{"formula": "Sr3BaS4", "sg": "Pm-3m", "xc": "SevenNet-l3i5+D3(BJ) (machine-learned potential)", "lowest optical phonon at the zone centre (negative if imaginary) [cm⁻¹]": 62.12}
{"formula": "trigonal BrCl3Sb4Se4", "sg": "P3m1", "case": "-2.4% uniaxial strain along [1-100]", "xc": "rVV10", "lowest optical phonon at the zone centre (negative if imaginary) [cm⁻¹]": 52.39}
{"formula": "orthorhombic As3Sc4Te", "sg": "Cmmm", "xc": "PBEsol", "lowest optical phonon at the zone centre (negative if imaginary) [cm⁻¹]": 91.75}
{"formula": "tetragonal CaCsH4Na", "sg": "I4mm", "xc": "r²SCAN", "remark": "doubtful: it relaxed to a cell whose proportions differ from the given one's by over 8%", "lowest optical phonon at the zone centre (negative if imaginary) [cm⁻¹]": -162.1, "mean electronic relative permittivity": 2.836, "long-wavelength refractive index (mean over directions)": 1.684, "birefringence (extraordinary less ordinary index)": -0.036}
{"formula": "orthorhombic BiIn4PSb2", "sg": "Amm2", "xc": "PBEsol", "lowest optical phonon at the zone centre (negative if imaginary) [cm⁻¹]": 16.42}
{"formula": "hexagonal CuSiSr", "sg": "P63/mmc", "xc": "PBEsol", "lowest optical phonon at the zone centre (negative if imaginary) [cm⁻¹]": 83.81}
{"formula": "cubic Ag3Ni", "sg": "Pm-3m", "xc": "HSE12s", "lowest optical phonon at the zone centre (negative if imaginary) [cm⁻¹]": 109.3}
{"formula": "tetragonal Al2AsIn2Sb3", "sg": "P-4m2", "xc": "PBEsol", "lowest optical phonon at the zone centre (negative if imaginary) [cm⁻¹]": 42.15}
{"formula": "cubic MgNSc3", "sg": "Pm-3m", "xc": "PET-OMat-S (machine-learned potential)", "lowest optical phonon at the zone centre (negative if imaginary) [cm⁻¹]": 189.5}
{"formula": "Au4Si", "sg": "I-42m", "case": "-1.5% uniaxial strain along [110]", "xc": "PET-OMat-S (machine-learned potential)", "lowest optical phonon at the zone centre (negative if imaginary) [cm⁻¹]": 27.14}
{"formula": "cubic MgOY3", "sg": "Pm-3m", "xc": "r²SCAN", "lowest optical phonon at the zone centre (negative if imaginary) [cm⁻¹]": 130.9}
{"formula": "cubic BiRhSe", "sg": "P213", "xc": "r²SCAN", "lowest optical phonon at the zone centre (negative if imaginary) [cm⁻¹]": 78.71, "mean lattice thermal conductivity at 300 K [W/(m K)]": 10.48, "mean lattice thermal conductivity at 300 K with a single isotope of each element [W/(m K)]": 10.64}
{"formula": "tetragonal F5K2MoO", "sg": "I4mm", "xc": "BEEF-vdW", "lowest optical phonon at the zone centre (negative if imaginary) [cm⁻¹]": -49.35}
{"formula": "Sr3PbTe4", "sg": "P4/mmm", "xc": "PBEsol", "lowest optical phonon at the zone centre (negative if imaginary) [cm⁻¹]": 22.81, "mean electronic relative permittivity": 9.698, "long-wavelength refractive index (mean over directions)": 3.114}
{"formula": "anti-CdI2-type Ti2O", "sg": "P-3m1", "case": "-1% uniaxial strain along [1-100]", "xc": "r²SCAN", "lowest optical phonon at the zone centre (negative if imaginary) [cm⁻¹]": 171.0}
{"formula": "rhombohedral As6Ga5In3P2", "sg": "R3m", "xc": "PBEsol", "lowest optical phonon at the zone centre (negative if imaginary) [cm⁻¹]": 25.91}
{"formula": "hexagonal As2AuCuSr2", "sg": "P-6m2", "xc": "PET-MAD-S 1.6 (machine-learned potential)", "lowest optical phonon at the zone centre (negative if imaginary) [cm⁻¹]": 65.51}
{"formula": "tetragonal AuZn2Zr3", "sg": "P4mm", "xc": "PBEsol", "lowest optical phonon at the zone centre (negative if imaginary) [cm⁻¹]": 73.54, "resistivity from phonons at 300 K (in the basal plane) [μΩ cm]": 40.35, "resistivity from phonons at 300 K (along c) [μΩ cm]": 123.5, "electron-phonon coupling constant λ": 0.334, "electrons' mean free path at 300 K [nm]": 4.901}
{"formula": "monoclinic Nb7Ta2", "sg": "C2/m", "case": "+1% biaxial strain in the (100) plane", "xc": "r²SCAN", "lowest optical phonon at the zone centre (negative if imaginary) [cm⁻¹]": 62.18}
{"formula": "FrK3F4", "sg": "Cmmm", "xc": "HISS+SOC", "lowest optical phonon at the zone centre (negative if imaginary) [cm⁻¹]": 54.55}
{"formula": "8H-CSi", "case": "-1.5% uniaxial strain along [1-100]", "measured": "unstrained CSi (F-43m): electronic permittivity 6.52; unstrained CSi (moissanite): refractive index 2.65 (single crystal, synthetic gemstone)", "xc": "r²SCAN+D3(BJ)-ATM", "lowest optical phonon at the zone centre (negative if imaginary) [cm⁻¹]": 114.0, "mean electronic relative permittivity": 6.554, "long-wavelength refractive index (mean over directions)": 2.560}
{"formula": "cubic N4Si3", "case": "+3.6% shear strain between [001] and [110]", "measured": "unstrained N4Si3 (amorphous): electronic permittivity 3.8, refractive index 2.02 (at 633 nm)", "xc": "r²SCAN", "lowest optical phonon at the zone centre (negative if imaginary) [cm⁻¹]": 313.7, "mean electronic relative permittivity": 4.914, "long-wavelength refractive index (mean over directions)": 2.217}
{"formula": "tetragonal F5Fr2Zn", "sg": "P4/mmm", "case": "-2% uniaxial strain along [110]", "xc": "HSE06", "lowest optical phonon at the zone centre (negative if imaginary) [cm⁻¹]": 40.50}
{"formula": "tetragonal BGaS4Sr", "sg": "P4/nbm", "xc": "r²SCAN", "lowest optical phonon at the zone centre (negative if imaginary) [cm⁻¹]": 57.14, "mean electronic relative permittivity": 4.524, "long-wavelength refractive index (mean over directions)": 2.127, "birefringence (extraordinary less ordinary index)": 0.213}